First-principles data

HSE06 hybrid DFT predicts that TiCuZnAl (F-43m) has a C44 of 81.79 GPa, a VRH Poisson's ratio of 0.324, a polycrystalline longitudinal sound velocity of 5.648 km s⁻¹, a speed of sound (shear waves, polycrystal) of 2.884 km s⁻¹ and an elastic Debye temperature θD of 396.9 K.

r2SCAN+rVV10 predicts that MnPtSe4 (P-1, No. 2) has a Voigt–Reuss–Hill shear modulus of 23.66 GPa, a VRH Young's modulus of 59.80 GPa, an ω_max(Γ) of the simulation cell of 278.9 cm-1, a largest local spin magnetic moment μ_spin of 3.381 μ_B and a VRH Poisson's ratio of 0.264.

MACE-MPA-0 (machine-learned potential) gives TiAl3-type VPd3 ((001) biaxial strain, ε = -2%) a cell volume per atom of 14.6 Å³/atom. Measurements on unstrained VPd3 (I4/mmm) find a volume of 14.34 Å³/atom (diffraction).

rSCAN predicts that B1 ScSe has a density of states N(E) averaged over approximately EF ± 0.2 eV of 0.605 states/eV per atom, a mean Fermi velocity ⟨vF⟩ of 6.637 10⁵ m/s and a ΔE (vs. P63/mmc phase) of 35.93 meV atom⁻¹.

BEEF-vdW gives CaLaPrZn (I4/mmm) a cell volume per atom of 33.9 Å³/atom.

DFT (PBEsol) gives SrMoSe4 (I41/a) a cell volume per atom of 28.6 Å³/atom.

SG4 gives K3H2F (Immm, No. 71) a cell volume per atom of 21.1 Å³/atom.

SevenNet-0+D3(BJ) (machine-learned potential) gives BeMn3Se4 (Cm, No. 8) (remark: doubtful) a ΔHf of -0.42 eV atom⁻¹.